Calculated properties

Task: estimate the SevenNet-0 (machine-learned potential) result for the lead niobium titanium oxide Pb2NbTiO6 [I4mm, no. 107].
Answer: volume 13.3 Å^3/atom

Q: What does PET-OMat-S+D3(BJ) (machine-learned potential) give for hafnium tetrachloride [P2/c, no. 13] (+0.75% (001) biaxial strain)?
A: The volume is 27.7 Å^3/atom.
When unstrained HfCl4 (P2/c) is measured, the volume is 27.35 Å³/atom (diffraction).

Task: estimate the GGA-PBEsol result for ordered AgTa0.5Nb0.5O3 [R3, no. 146].
Answer: volume 12.0 Å^3/atom

Q: What does PET-OMat-S+D3(BJ) (machine-learned potential) give for lithium orthotitanate [Cmcm, no. 63] (-1% [001] uniaxial strain)?
A: The volume is 9.7 Å^3/atom.

Task: estimate the PBE+D3(BJ) result for NbSeTe [P3m1, no. 156].
Answer: volume 23.2 Å^3/atom

Task: estimate the PET-OMat-S (machine-learned potential) result for epsilon-Fe2N-type ditungsten carbide (+2.4% (10-10) biaxial strain).
Answer: volume 13.0 Å^3/atom

Task: estimate the DFT-LDA result for the bismuth telluride Bi2Te [P4/nmm, no. 129].
Answer: volume 30.4 Å^3/atom

Q: What does MACE-MPA-0 (machine-learned potential) give for ordered Ga0.75Al0.25Sb0.75As0.25 [R3m, no. 160]?
A: The volume is 28.3 Å^3/atom.

Task: estimate the GGA-PBE result for the Zr-Pd-Au-Zn compound ZrPd4AuZn2 [R-3m, no. 166] (external pressure of 5 GPa).
Answer: volume 15.7 Å^3/atom

Task: estimate the GGA-PBEsol result for the Rh-Ru-Ag compound RhRu2Ag [P3m1, no. 156].
Answer: volume 14.2 Å^3/atom

Task: estimate the rev-vdW-DF2 result for Sc2Ge2S5 [P-3m1, no. 164].
Answer: volume 20.6 Å^3/atom

Task: estimate the PBE+U result for GaFeO3 [Pm-3m] (remark: doubtful).
Answer: volume 11.1 Å^3/atom

Task: estimate the PBE+D3(BJ) result for Cu2SbCl [P3m1].
Answer: volume 21.9 Å^3/atom

Q: What does PET-OMAD-S (machine-learned potential) give for ordered Rb0.5K0.5H2N [Pm, no. 6] (+1.5% [100] uniaxial strain)?
A: The volume is 14.0 Å^3/atom.

Q: What does PET-OMat-S (machine-learned potential) give for the Ti-W-Zn compound TiWZn6 [P4/mmm, no. 123] (+3% (001) biaxial strain)?
A: The volume is 15.1 Å^3/atom.

Q: What does DFT-LDA give for ordered Ge0.5Si0.5C [P-4m2, no. 115] (-0.75% (001) biaxial strain)?
A: The volume is 10.8 Å^3/atom.

Task: estimate the GGA-PBEsol result for mercury thiogallate [C2, no. 5].
Answer: volume 22.2 Å^3/atom
When HgGa2S4 (I-4) is measured, the volume is 22.21 Å³/atom (diffraction).

Q: What does MACE-MPA-0 (machine-learned potential) give for the strontium bismuth tantalum oxide Sr2BiTaO6 [P4/mmm, no. 123]?
A: The volume is 15.6 Å^3/atom.

Q: What does DFT-LDA give for CdAl2HfO6 [P-3m1] (+1.5% biaxial strain in the (0001) plane)?
A: The volume is 11.0 Å^3/atom.

Task: estimate the DFT-LDA result for the Mn-Fe-Pt-Ni compound MnFe2Pt4Ni5 [Pmm2, no. 25] (-2% (100) biaxial strain).
Answer: volume 11.9 Å^3/atom

Q: What does rev-vdW-DF2 give for ordered W0.5Mo0.5Se0.5S0.5Te [P3m1, no. 156] (+3% (0001) biaxial strain)?
A: The volume is 23.0 Å^3/atom.

Q: What does PET-OMAD-S (machine-learned potential) give for the hafnium tungsten oxide HfWO5 [Cm, no. 8] (-0.5% (100) biaxial strain)?
A: The volume is 14.0 Å^3/atom.

Task: estimate the GGA-PBEsol result for MgZnO2 [R-3m].
Answer: volume 9.5 Å^3/atom

Task: estimate the CHGNet 0.3.0 (machine-learned potential) result for ordered Ge0.25Si0.75 [P3m1, no. 156] (+1.2% (0001) biaxial strain).
Answer: volume 21.5 Å^3/atom